When TiO(SO4) [C2/c] is calculated with r2SCAN+rVV10, the volumetric mass density is 3.22 g cm⁻³, the energy above the lowest-energy combination of other phases is -37 meV/atom and the cohesive energy of the solid is 5.45 eV/atom. When TiO(SO4) (phase not stated) is measured, the density is 2.96 g/cm³.

When BaSbF5 [Pbcm] is calculated with r2SCAN meta-GGA, the volumetric mass density is 4.79 g cm⁻³, the energy above the lowest-energy combination of other phases is -64 meV/atom and the cohesive energy of the solid is 4.56 eV/atom.

When Hf-site vanadium in tetragonal SrHfO3 [I4/mcm] is calculated with r2SCAN, against HSE06's band edges, the E_C − E_D is 3.23 eV, the acceptor level position above E_v is 3.22 eV and the depth ΔE of the deepest defect level from the closer of E_c and E_v is 2.51 eV.

We ran r2SCAN meta-GGA on Th2S3-type Ti2O3 [Pnma] and found that its volumetric mass density is 5.30 g cm⁻³, its energy above the lowest-energy combination of other phases is -20 meV/atom and its cohesive energy of the solid is 6.74 eV/atom. In the lab, Ti2O3 (R-3c) shows a cohesive energy of 6.666 eV per atom. In the lab, Ti2O3 (trigonal, R-3c) shows a density of 4.6 g/cm³.

We ran r2SCAN meta-GGA on a (10-11) slab of rhombohedral Fe8Ga [R-3] (remark: on (10−11), next to Fe and Ga) and found that its r2SCAN final-state (FS) energy of H2 split into neighbouring adsorbates is -0.64 eV.

When Ag on Zn's site in Zn5Al2S8 [I-4m2] is calculated with the study of a defect in DD-RSH-CAM (with r2SCAN's lattice and size correction), the depth of the defect donor level below the conduction band edge (DD-RSH-CAM functional) is 3.17 eV, the defect acceptor ionization energy E_A − E_V from DD-RSH-CAM is 1.22 eV and the depth of the deepest CTL from the closest band edge (DD-RSH-CAM functional) is 1.22 eV.

When monoclinic La4Sc4BO11 [C2/m] is calculated with r2SCAN meta-GGA, the theoretical minimum direct band gap is 1.06 eV.

We ran r2SCAN meta-GGA on tetragonal Ba2Nd2Cu2Ti2O11 [P4/mmm] and found that its K_0 is 147 GPa.

When a (110) slab of B2 HfPd is calculated with r2SCAN meta-GGA, the electron work function is 3.95 eV.

We ran r2SCAN meta-GGA on orthorhombic Mo3Ir5 [Amm2] and found that its cell volume per atom is 14.6 Å^3/atom.

We ran HSE06 hybrid DFT on Tl4V2O7 [P-3m1] and found that its ΔE_f is -1.73 eV/atom.

When an interstitial Li atom (Li_{i}) in trigonal Ba2CaO3 [P-3m1] is calculated with a hydrogen-like model (on r2SCAN's band mass) (remark: a hydrogen-like estimate), the E_C − E_D is 0.01 eV and the depth ΔE of the deepest defect level from the closer of E_c and E_v is 0.01 eV.

We ran r2SCAN+rVV10 with the RPA's correction on a neutral Bi vacancy (VBi) in tetragonal BiCuOSe [P4/nmm] and found that its V_Bi formation energy (RPA-corrected) is 1.91 eV.

When interstitial Ne in Sr3Sn5 [Cmcm] is calculated with r2SCAN meta-GGA, the interstitial neon binding energy is -1.47 eV, the lattice volume expansion due to a single neon interstitial is 22.9 Å³ and the change in total magnetization of the cell upon insertion of one Ne atom is 0.00 Bohr magnetons.

We ran DFT (PBEsol) on orthorhombic SrPd [Cmcm] and found that its cell volume per atom is 26.1 Å^3/atom.

We ran r2SCAN meta-GGA on an isolated Hf solute atom in monoclinic HfTa11Si24 [C2] and found that its impurity solution enthalpy is -1.43 eV, its dopant ΔH_sol at saturation is 0.29 eV, its dopant relaxation volume is 4.0 Å³ and its binding energy E_bind between a dopant atom and a vacancy is -0.01 eV.

When tetragonal Na2CdSnS4 [I-4] is calculated with HSE06 hybrid DFT, the theoretical energy gap is 2.97 eV.

When tetragonal CaPrAlO4 [I4mm] is calculated with derived from HSE06, and from the study of doping limits (r2SCAN, against HSE06's band edges), the Fermi energy range ΔE_F between the two doping limits is 3.17 eV.

When Zr3WN6 [Ibca] is calculated with HSE06 hybrid DFT, the theoretical energy gap is 1.52 eV.

We ran r2SCAN+U+rVV10 on trigonal Ni7SnO16 [P-3m1] and found that its K_0 is 83 GPa.

We ran r2SCAN+rVV10 on monoclinic CaSb2F8 [C2/m] and found that its shear elastic modulus is 14 GPa and its Young's modulus (Y) is 36 GPa.

We ran r2SCAN meta-GGA on tetragonal Sc2Au2Sn [P4/mbm] and found that its theoretical energy gap is 0.00 eV.

We ran HSE06 hybrid DFT on orthorhombic GdScS3 [Pnma] and found that its theoretical energy gap is 2.80 eV. In experiments on GdScS3 (Pnma), the band gap is 2.1 eV (optical band gap).

We ran r2SCAN meta-GGA on TiP-type HfP [P63/mmc] and found that its volumetric mass density is 9.68 g cm⁻³, its energy above the lowest-energy combination of other phases is -151 meV/atom, its cohesive energy of the solid is 6.31 eV/atom and its DOS(E_F) is 0.27 per eV per atom. Experiment gives HfP (P63/mmc) a density of 9.78 g/cm³ (hexagonal, theoretical (X-ray) density).